Computed values

- ZnCdMg2S4 (I-42m), Sb_Cd defect, 1 in 5: HSE theoretical widest gap near the Fermi level 1.185 eV, theoretical gap between filled and empty levels 1.144 eV, net spin moment of the cell 1 μB, largest spin moment on one atom 0.321 μB
- ZnCu2SiS2Te2 (Fmm2), Se_S defect, 1 in 8: LDA (remark: doubtful: it includes the strain energy of another functional's geometry) substitution energy 0.42 eV
- In5AgLa (P4/mmm): vdW-DF-cx density of states within about 0.4 eV of the Fermi level 0.454 states/eV per atom
- CdZnAu4Si2Se8 (Pm): GGA-PBEsol (remark: doubtful) hole mass (harmonic mean over directions) 0.527 m_e
- Al8Pt5Ru3 (Pm-3m): LAK (remark: doubtful) density of states within about 0.4 eV of the Fermi level 0.404 states/eV per atom
- TiNi6Zn (P4/mmm), Fe substituting for Ni (site 2 of 2), 1 in 24: GGA-PBEsol density of states within about 0.4 eV of the Fermi level 0.880 states/eV per atom, spin polarisation near the Fermi level -25.48 %, net spin moment of the cell 6.396 μB, largest spin moment on one atom 2.551 μB
- FeSbSe (010) surface (P21/c), 12.1 Å film: HISS theoretical band gap 0.60 eV
- η-carbide-type Cu2Ti4O, B_O defect, 1 in 4: GGA-PBEsol substitution energy 5.24 eV
- Rh5Ta4, (100)-oriented film, about 8 Å thick ({110} on the underlying cubic axes): GGA-PBEsol work function 4.30 eV
- Sn2CoLa6 (P-62m): HSE theoretical band gap 0.00 eV
- VNi3 (P63/mmc): r²SCAN volume 10.9 Å³ per atom [measured: VNi3 (I4/mmm): volume 11.31 Å³/atom (diffraction)]
- Ga3In3S2Se4 (P3m1), Cl_Se defect (site 1 of 4), 1 in 12: DD-RSH-CAM theoretical gap between filled and empty levels 0.000 eV
- Ni4Pd3Co2 (C2/m): PET-OMat-S (machine-learned potential) volume 12.4 Å³ per atom
- alpha-GeS, vanadium on the germanium site, 1 in 16: rVV10 lattice constant a 10.89 Å, lattice constant b 3.730 Å, lattice constant c 4.303 Å, mean distance from the doped site to its 3 nearest neighbours 2.449 Å, change in volume per atom -1.850 %
- La2NiGa8 (Cmmm), Al substituting for Ga (site 2 of 3), 1 in 24: GGA-PBEsol lattice constant a 6.117 Å, lattice constant b 6.125 Å, lattice constant c 11.32 Å, mean distance from the doped site to its 12 nearest neighbours 3.052 Å, change in volume per atom 0.014 %
- W2NbTaSe8 (P3m1), Mo_W defect (site 2 of 2), 1 in 8: HSE (remark: doubtful: the cells may differ in a second way, such as a distortion that only some of them made, so their differences needn't come from the stated change) density of states within about 0.4 eV of the Fermi level 0.291 states/eV per atom